Simulation summary

At the r2SCAN level, L21 Ni2HfGa shows a bulk modulus of 176 GPa. According to r2SCAN, ZrGa2 (I4/mmm, #139) has a bulk modulus of 106 GPa. At the r2SCAN+rVV10 level, Zr4P5Se3 (P4mm) shows a bulk modulus of 119 GPa. At the r2SCAN level, lead magnesium tungstate (Fm-3m, #225) shows a bulk modulus of 147 GPa. According to r2SCAN, tetragonal yttrium fluorosulfide has a bulk modulus of 114 GPa. At the r2SCAN level, rubidium auride (Fm-3m, #225) shows a bulk modulus of 12 GPa. At the r2SCAN level, rock-salt SrS (Fm-3m) shows a bulk modulus of 52 GPa. Measurements on it find a bulk modulus of 58 GPa (powder). According to r2SCAN, Tl2Sn3O7 (P-1) has a bulk modulus of 52 GPa. According to r2SCAN, Ta3Ru2CuSn3 (Cc, #9) has a bulk modulus of 164 GPa. At the r2SCAN level, Sr3Zr2O7 (I4/mmm, #139) shows a bulk modulus of 140 GPa. At the r2SCAN level, BeCo2O4 (P-3m1, #164) shows a bulk modulus of 240 GPa. According to r2SCAN, BaY2PtO5 (P4/mbm, #127) has a bulk modulus of 150 GPa. At the r2SCAN level, La3CuSiS7 (P63) shows a bulk modulus of 66 GPa. According to r2SCAN, MgZrN2 (I41/amd, #141) has a bulk modulus of 198 GPa. According to r2SCAN, cubic yttrium oxyfluoride (F-43m, #216) has a bulk modulus of 156 GPa. According to r2SCAN, layered alpha-lithium aluminate has a bulk modulus of 156 GPa. According to r2SCAN, LiPN2 (Pna21) has a bulk modulus of 142 GPa. At the r2SCAN level, Nd2O2Se (I4/mmm) shows a bulk modulus of 82 GPa. According to r2SCAN, alpha-sodium aluminate has a bulk modulus of 150 GPa. According to r2SCAN, rock salt strontium oxide has a bulk modulus of 94 GPa. Experimentally, it has a bulk modulus of 91.3 GPa (powder). At the r2SCAN level, Li2PdO2 (Immm, #71) shows a bulk modulus of 102 GPa. At the r2SCAN level, ReSiB2P3 (P63mc, #186) shows a bulk modulus of 166 GPa. At the r2SCAN level, Cu2SnO3 (C2/m, #12) shows a bulk modulus of 131 GPa. At the r2SCAN level, ZrNF (Fdd2) shows a bulk modulus of 161 GPa. At the r2SCAN level, PdAg2S (Cmcm, #63) shows a bulk modulus of 85 GPa. At the r2SCAN level, Li2Al3SbO8 (R-3m) shows a bulk modulus of 150 GPa. According to r2SCAN, K7AgSc8Cl16F16 (Fmm2, #42) has a bulk modulus of 22 GPa. At the r2SCAN level, Ba2RhTaO6 (P4/mmm) shows a bulk modulus of 176 GPa. At the r2SCAN level, D022 HfGa3 shows a bulk modulus of 114 GPa. According to r2SCAN, Cu2Al3 (P-3m1, #164) has a bulk modulus of 118 GPa. According to r2SCAN, ScAl3SiC4 (P3m1, #156) has a bulk modulus of 181 GPa. At the r2SCAN level, MgTiW3N6 (P1, #1) shows a bulk modulus of 280 GPa.